Simulation summary

According to GGA-PBEsol, Pd4Cu3Ga (space group Cmmm) (Cmmm atomic arrangement with 33% mixed pairs) has an average volume per atom of 13.2 A^3/atom.
When Ni3Fe (Pm-3m) is measured, the volume is 11.14 Å³/atom (diffraction). According to DFT-LDA, Ni3Fe (space group Pmmm) has an average volume per atom of 10.2 A^3/atom.
According to r2SCAN meta-GGA, NiCu4 (space group P42/m) (at 4 GPa) has an average volume per atom of 11.0 A^3/atom.
At the r2SCAN meta-GGA level, CaCdAl4Ge2 (space group R-3m) shows an average volume per atom of 21.2 A^3/atom.
At the GFN1-xTB (tight binding) level, ordered Zr0.5Ti2.5C2 (space group P3m1) shows an average volume per atom of 12.5 A^3/atom.
At the rVV10 level, C5H3IN2O2 (space group P1) (pressure: 4 GPa) shows an average volume per atom of 10.6 A^3/atom.
At the r²SCAN+D4 level, ordered GaSe0.5S0.5 (space group R3m) ((0001) biaxial strain, ε = +1%) shows an average volume per atom of 23.4 A^3/atom.
According to GGA-PBEsol, Hg2MgZn3S6 (space group Pm) has an average volume per atom of 21.8 A^3/atom.
Experiment gives unstrained NbO2 (I41/a) a volume of 11.72 Å³/atom (diffraction). According to HSE06 hybrid DFT, distorted-rutile NbO2 (space group I41/a) ((001) biaxial strain, ε = -0.5%) has an average volume per atom of 11.6 A^3/atom.
According to r2SCAN meta-GGA, MgNb3Ir2NiIn2 (space group Amm2) has an average volume per atom of 16.6 A^3/atom.
Measurements on unstrained CoFe (Pm-3m) find a volume of 11.66 Å³/atom (diffraction). According to GGA-PBEsol, B2 CoFe (space group Pm-3m) (+3% biaxial strain in the (110) plane) has an average volume per atom of 11.4 A^3/atom.
At the PET-OMat-S (machine-learned potential) level, Cs2Li2RhO4 (space group Immm) ((001) biaxial strain, ε = +3%) shows an average volume per atom of 17.4 A^3/atom.
At the r2SCAN meta-GGA level, FeCo3Zn4 (space group P4/mmm) ((001) biaxial strain, ε = -3%) (remark: doubtful: the run may have ended in a false, metastable or unconverged electronic or spin state) shows an average volume per atom of 12.3 A^3/atom.
According to BEEF-vdW, LaNi4Al2 (space group I4/mmm) has an average volume per atom of 14.9 A^3/atom.
At the GGA-PBEsol level, HfZrIr2Co2In2 (space group P-4m2) (-2.4% biaxial strain in the (001) plane) shows an average volume per atom of 15.8 A^3/atom.
At the HSE06 hybrid DFT level, MnRuZn4 (space group Immm) (remark: not the ground state) shows an average volume per atom of 14.2 A^3/atom.
According to r2SCAN meta-GGA, HfRuFeGe (space group F-43m) has an average volume per atom of 14.1 A^3/atom.
According to GGA-PBEsol, Cr4Sn (space group I4/m) has an average volume per atom of 12.8 A^3/atom.
At the DFT-LDA level, RuPd3 (space group Pm-3m) shows an average volume per atom of 13.9 A^3/atom.
At the PET-OMat-S (machine-learned potential) level, NbFe2Ni5 (space group I4/mmm) shows an average volume per atom of 11.9 A^3/atom.
According to GGA-PBEsol, Y3Sc3C2 (space group C2) has an average volume per atom of 21.6 A^3/atom.
At the MACE-MPA-0 (machine-learned potential) level, RuRhCo6 (space group Pmm2) shows an average volume per atom of 11.9 A^3/atom.
According to r2SCAN meta-GGA, kesterite Ag2CdSnSe4 has an average volume per atom of 28.1 A^3/atom.
At the DFT-LDA level, VFeCoGe (space group P4mm) shows an average volume per atom of 11.3 A^3/atom.